Within PBEsol, the (100) surface of tetragonal ErMn2Ge2 (I4/mmm, #139) (7.8 Å thick film) is found to have a work function of 4.0 eV. Within r2SCAN+SOC, trigonal Y3NiSn5 (P31m, #157) is found to have a density of states within about 0.4 eV of the Fermi level of 0.569 states/eV per atom. Within PBEsol, a barium dopant on a lanthanum site (BaLa) in orthorhombic LaPd4Al (Cmmm, #65) (substitution level 1/6) is found to have a density of states within about 0.4 eV of the Fermi level of 0.343 states/eV per atom. Within r2SCAN, orthorhombic AgHg2GaSe2S2 (Fmm2, #42) is found to have a mean electron mass of 0.05 electron masses. Within HSE06, the (100) surface of Mg2Cd3Se2Te3 (I-4m2) (6.7 Å film) is found to have a calculated band gap of 2.4 eV. The (100) surface of tetragonal MoPt4 (I4/m, #87) (6.2 Å thick film) was studied in r2SCAN+SOC, where its density of states within about 0.2 eV of the Fermi level equals 1.022 states/eV per atom. A sheet of PdF4 (Cmce) (2 layers) was studied in HISS (remark: doubtful), where its calculated band gap equals 1.8 eV. Cd substituting for Sb in paraelectric SbSI (Pnma) (1 in 8) was studied in LDA (remark: doubtful: it includes the strain energy of another functional's geometry), where its substitution energy equals 0.9 eV. tetragonal Zr5Te4 (I4/m, #87) was studied in r2SCAN, where its lattice constant a equals 10.86 Å, its lattice constant c equals 3.881 Å, its density equals 7.012 g/cm³, its mean distance to the nearest neighbour equals 2.953 Å and its mean distance from Te to its 6 nearest neighbours equals 2.968 Å. In experiments on it, a = 10.766, c = 3.842 Å (293 K, diffraction). The (110) surface of cubic MgTaRu2 (Fm-3m, #225) (4.4 Å thick film) was studied in HLE17, where its work function equals 4.9 eV. A hafnium dopant on a vanadium site (Hf_V) in orthorhombic VCoAs (Pnma, #62) (substitution level 1/8) was studied in PBEsol, where its density of states within about 0.4 eV of the Fermi level equals 0.862 states/eV per atom, its spin polarisation near the Fermi level equals 18.65 %, its net spin moment of the cell equals 5.394 μB and its largest spin moment on one atom equals 0.704 μB. Within r2SCAN+SOC, the (11-20) surface of rhombohedral BaVF6 (R-3, #148) (3.7 Å thick film) is found to have a surface energy of 0.3 J/m².